{"compound": "TiNbCN", "space_group": "Pmm2", "method": "MACE-MPA-0 (machine-learned potential)", "formation energy [eV/atom]": -0.69}
{"compound": "CdSnSe2", "space_group": "P-4m2", "method": "PET-MAD-S 1.6 (machine-learned potential)", "formation energy [eV/atom]": -0.39}
{"compound": "WGeV", "space_group": "I4mm", "method": "SevenNet-l3i5 (machine-learned potential)", "formation energy [eV/atom]": -0.12}
{"compound": "AgCuI2", "space_group": "I4/mcm", "method": "DFT-PBEsol", "formation energy [eV/atom]": 0.09}
{"compound": "chalcopyrite AgAlTe2", "method": "r2SCAN+rVV10", "remark": "doubtful: it includes the strain energy of another functional's geometry", "formation energy [eV/atom]": -0.40}
{"compound": "YLu2B6", "space_group": "R-3m", "method": "PET-OMAD-S (machine-learned potential)", "formation energy [eV/atom]": -0.62}
{"compound": "NbCo2Al", "space_group": "P4/mmm", "method": "SevenNet-0 (machine-learned potential)", "formation energy [eV/atom]": -0.38}
{"compound": "VMoN2", "space_group": "Pmm2", "method": "PET-OMat-S (machine-learned potential)", "formation energy [eV/atom]": -0.85}
{"compound": "H-phase Ti2CS", "method": "DFT-r2SCAN", "formation energy [eV/atom]": -1.47}
{"compound": "LaAgSb2", "space_group": "P4/nmm", "method": "PET-OMAD-S (machine-learned potential)", "formation energy [eV/atom]": -0.74}
{"compound": "CaMo2As2", "space_group": "I4/mmm", "method": "revTPSS", "remark": "doubtful: it includes the strain energy of another functional's geometry", "formation energy [eV/atom]": -0.43}
{"compound": "InGaAsP3", "space_group": "P3m1", "method": "DFT-r2SCAN", "formation energy [eV/atom]": -0.10}
{"compound": "c-BN", "method": "PBE+D3(BJ)", "formation energy [eV/atom]": -1.34, "experiment": "formation enthalpy -266.9 kJ/mol (powder, 298.15 K, fluorine bomb calorimetry)"}
{"compound": "A15 Nb3Os", "space_group": "Pm-3n", "method": "DFT-PBEsol", "formation energy [eV/atom]": -0.26}
{"compound": "Pt2CuIn", "space_group": "P4/mmm", "method": "DFT-PBEsol", "formation energy [eV/atom]": -0.37}
{"compound": "LaAlGe", "space_group": "P4/nmm", "method": "WC", "formation energy [eV/atom]": -0.53}
{"compound": "rock-salt BaO", "space_group": "Fm-3m", "method": "PBE+D3(BJ)", "formation energy [eV/atom]": -2.61, "experiment": "formation enthalpy -554 kJ/mol (298 K)"}
{"compound": "SrPb3Te4", "space_group": "Pm-3m", "method": "PET-OMAD-S (machine-learned potential)", "formation energy [eV/atom]": -0.71}
{"compound": "LaCl3", "space_group": "Fm-3m", "method": "SCAN", "formation energy [eV/atom]": -2.46, "experiment": "LaCl3 (P63/m): formation enthalpy -1071.1 kJ/mol, or -2.7753 eV/atom (298.15 K)"}
{"compound": "WTi3", "space_group": "P4/mmm", "method": "MACE-MPA-0 (machine-learned potential)", "formation energy [eV/atom]": 0.05}
{"compound": "Hf3MoAl2N2", "space_group": "P3m1", "method": "DFT (LDA)", "remark": "doubtful: it includes the strain energy of another functional's geometry", "formation energy [eV/atom]": -1.21}
{"compound": "Mg3PbS4", "space_group": "Pm-3m", "method": "LAK", "formation energy [eV/atom]": -1.21}
{"compound": "MgZnO2", "space_group": "P-4m2", "method": "MACE-MPA-0 (machine-learned potential)", "formation energy [eV/atom]": -2.17}
{"compound": "Zr2TiC3", "space_group": "I4/mmm", "method": "DFT (LDA)", "formation energy [eV/atom]": -0.87}